Within PBE, B2 MnV is found to have an atomic volume of 11.9 Å³ per atom. When MnV (Pm-3m) is measured, the volume is 12.19 Å³/atom (diffraction).